Computed values

PET-OMAD-S (machine-learned potential) run on Al4AsIn2P5 (P3m1, no. 156) finished: min. optical phonon freq. at Γ (imag. as negative) = 40.82 1/cm, Tr(κ_L)/3 at 300 K = 21.46 W/m-K, κ_lat ⊥ c at 300 K = 26.31 W/m-K, c-axis component of the lattice thermal conductivity tensor at 300 K = 11.76 W/m-K, orientation-averaged phonon thermal conductivity at 300 K for isotopically pure material = 21.49 W/m-K
DFT (PBEsol) run on Ag-Cu-Sn compound AgCuSn (Imm2, no. 44) finished: min. optical phonon freq. at Γ (imag. as negative) = 83.75 1/cm
DFT (PBEsol) run on O2Se (Fdd2, no. 43) finished: volume = 13.9 Å³ per atom; vs experiment: O2Se (P42/mbc): volume 14.65 Å³/atom (173 K, diffraction)
DFT (r2SCAN) run on CdAgPO4 (I-4) finished: min. optical phonon freq. at Γ (imag. as negative) = 55.28 1/cm, average electronic part of the relative permittivity = 2.962, isotropically averaged refractive index n(λ → ∞) = 1.721, optical birefringence (extraordinary minus ordinary) = -0.033
DFT (r2SCAN) run on calcium zirconium oxide CaZrO3 (Pm-3m, no. 221), in the CaGeO3 lattice (remark: without LO-TO splitting) finished: ω_max(Γ) = 1061 1/cm
DFT (r2SCAN) run on CaRuSi2 (P4/mmm) finished: resistivity–mean free path product in the basal plane = 15.02 10⁻¹⁶ Ω m², product of resistivity and electron mean free path along the c direction = 16.74 10⁻¹⁶ Ω m²
hybrid DFT (HSE06) run on CNZr4 (Cmmm, no. 65) finished: min. optical phonon freq. at Γ (imag. as negative) = 76.36 1/cm
HSE12s run on Cd2SeTe2Zn (Cm, no. 8) finished: theoretical electronic band gap = 1.66 eV